Computed values

The (110) surface of chalcopyrite CdGeAs2 [I-42d] (12.6 Å film) was studied in r2SCAN+D3(BJ)-ATM, where its electron affinity χ equals 4.37 eV.
Al4As3P [P-43m] was studied in r²SCAN, where its CBM effective mass equals 0.30 m_e.
Within rev-vdW-DF2, Sb2Ge3O9 [P6_3/m, no. 176] is found to have an average volume per atom of 15.0 Å^3/atom. When it is measured, the volume is 14.83 Å³/atom (diffraction).
A neutral Ge vacancy (site 7 of 7) in Ge7C [P3m1, no. 156] (32-atom cell, Ge-rich) was studied in LDA (remark: doubtful: it includes the strain energy of another functional's geometry), where its formation energy equals 2.41 eV.
a Cd5S4Se(11-20) slab [R3m, no. 160] (4.2 Å film) was studied in HSE06@PBE, where its ionization potential (IP) equals 6.59 eV.
Within PBEsol0, Bi substituting for Mg in MgKAs [Pmmn, no. 59] (under -3% of biaxial strain in the (100) plane (on the ordered crystal's own axes), 1 in 8) is found to have a calculated widest DOS gap near the Fermi level E_F of 1.151 eV and a calculated highest occupied to lowest unoccupied eigenvalue gap of 0.000 eV.
The (110) surface of sphalerite (ZnS) (5.8 Å film) was studied in LDA, where its ionization potential (IP) equals 6.27 eV. When it is measured, the ionisation energy is 7.5 eV ((110) face, photoemission).
a MnP-type PtSi(001) slab (14.8 Å film) was studied in rev-vdW-DF2, where its calculated electronic band gap equals 0.00 eV. Experiment gives bulk PtSi (B31, Pnma) a band gap of 0 eV (a metal, no gap).